Formula, Space group, System, experiment, Method, Remark, Result
ordered Si1.5Ge0.5C, Imm2, "(100)-oriented surface, 9.4 Å film", -, PBE, doubtful: it includes the strain energy of another functional's geometry, surface formation energy 1.32 J/m^2
ScGaAl2N4, Pm, "Cd_Ga, 1 in 4", -, r²SCAN, -, length of lattice vector a 5.241 Å; unit-cell edge length b 3.238 Å; unit-cell parameter c 5.600 Å; average distance from the impurity site to the 4 nearest atoms 2.180 Å; volume change per atom 2.393 %
Ge4S2SeTe, Pm, "ultrathin sheet, 1 layer", -, LDA, doubtful: it includes the strain energy of another functional's geometry, formation enthalpy -0.10 eV per atom
NbWCN, P3m1, -, -, PET-OMat-S (machine-learned potential), -, formation enthalpy -0.59 eV per atom
PtNiSi2, -, "(010) thin film, about 12 Å thick (on the ordered crystal's own axes), with Co for the outermost Pt", -, r²SCAN, -, work function 4.67 eV
Y2AlSi2, C2/m, "Zn_Si, 1 in 14", -, PBE, -, electronic density of states near the Fermi level (within about 0.4 eV) 0.495 states/eV per atom
AlBN2, P3m1, -, -, HSE06@PBE, -, calculated VBM–CBM gap 5.54 eV
GaAl6As7, Cm, "neutral As_Al (site 3 of 6), 42-atom cell, from the pure elements", -, PET-OMat-S (machine-learned potential), -, E_f 2.13 eV
Ti4CN3, R-3m, "(11-20)-oriented surface, 6.0 Å film", -, r²SCAN, -, work function 3.45 eV
ordered Hf0.5Ti0.5Ge, P2_1/m, "(010)-oriented surface, 11.4 Å film", -, r2SCAN+SOC, -, DOS at the Fermi level 0.456 states/eV per atom
In3Ga2AsSb4, R3m, "(11-20)-oriented surface, 9.0 Å film", -, revPBE+D3(BJ), doubtful: it includes the strain energy of another functional's geometry, surface formation energy 0.65 J/m^2
rock-salt TiC, Fm-3m, "Sc substituting for Ti, 1 in 16", -, revTPSS, doubtful: it includes the strain energy of another functional's geometry, substitutional energy 1.30 eV
β-GaS, P6_3/mmc, "ultrathin sheet, 2 layers", bulk GaS (P63/mmc): smallest direct gap = 2.92 eV (modulated reflectance at room temperature), r²SCAN, -, calculated E_g (direct) 2.646 eV
BiSb3Te6, Cm, "neutral Te_Sb (site 2 of 3), 30-atom cell, from the pure elements", -, PBE+D3(BJ), -, E_f 0.76 eV
α-NaS, -, -, -, HSE06, -, calculated VBM–CBM gap 1.93 eV
alpha-CuInSe2, -, "(110)-oriented surface, 6.2 Å film", CuInSe2 (I-42d): electron affinity = 4.58 eV, PBE, -, E_vac − E_CBM 4.33 eV
Nb2CAl MAX phase, P63/mmc, "neutral Al vacancy, 32-atom cell, from the pure elements", -, r2SCAN+SOC, doubtful: it includes the strain energy of another functional's geometry, E_f 3.34 eV
Cs2Ge2I3Br3, Cm, -, -, LDA, -, formation enthalpy -1.29 eV per atom
ordered Ta0.25Nb0.75N, P-6m2, "(11-20)-oriented surface, 4.5 Å film", -, PBE, -, ⟨d_NN⟩ 2.032 Å; slab thickness between the outermost nuclei 2.987 Å; smallest interatomic separation 1.993 Å
ordered InSe0.75S0.25, Pm, "ultrathin sheet, 1 layer", -, HSE06@PBE, -, calculated VBM–CBM gap 2.37 eV
LiCoO2, P4/mmm, "(110)-oriented surface, 6.3 Å film", -, PBE, -, electronic density of states near the Fermi level (within about 0.2 eV) 0.526 states/eV per atom; degree of spin polarisation around E_F -47.78 %; maximum site-projected spin moment 2.251 μ_B
Al3As2Sb, Imm2, "(100)-oriented surface, 8.3 Å film", -, PBEsol, -, E_vac − E_CBM 4.25 eV
BaSrIn2O5, Cc, "Y_Ba, 1 in 4", -, r2SCAN+rVV10+SOC, doubtful: it includes the strain energy of another functional's geometry, substitutional energy -0.55 eV
Fe3CoB2, Fmm2, "neutral B vacancy, under +1.6% of biaxial strain in the (010) plane ({110} on the underlying tetragonal axes), 24-atom cell", -, LDA, -, average outward relaxation of the first-neighbor shell around the defect -0.013 Å; max. displacement of host atoms 0.051 Å
NbP, I4_1md, "(100)-oriented surface, 5.0 Å film", -, rev-vdW-DF2, doubtful: it includes the strain energy of another functional's geometry, surface formation energy 2.95 J/m^2
InAlGa2O6, R3, -, -, MACE-MPA-0+D3(BJ) (machine-learned potential), -, Debye temperature from elastic constants 579.1 K
ordered Cd0.5Hg0.5S, R3m, "(11-20)-oriented surface, 8.3 Å film", -, PBE, -, calculated E_g (direct) 1.208 eV
Na2TeO3, Pma2, "(100) surface, 21.2 Å film", -, PBE+D4, -, E_vac − E_CBM 1.49 eV
B2 YIr, Pm-3m, "(110) surface, 4.8 Å film", -, r²SCAN, -, ⟨d_NN⟩ 2.803 Å; slab thickness between the outermost nuclei 2.513 Å; smallest interatomic separation 2.803 Å
rock-salt LaP, Fm-3m, "(001) surface, 18.1 Å film", -, PBE, -, surface formation energy 0.59 J/m^2
LiAuSn2, P-3m1, "(10-10)-oriented surface, 3.8 Å film", -, rev-vdW-DF2, -, work function 4.32 eV
ScB2AlN4, P3m1, -, -, r²SCAN, -, length of lattice vector a 2.936 Å; unit-cell parameter c 9.705 Å; density 3.428 g/cm3; ⟨d_NN⟩ 1.668 Å; average distance from B to its 4 nearest neighbors 1.707 Å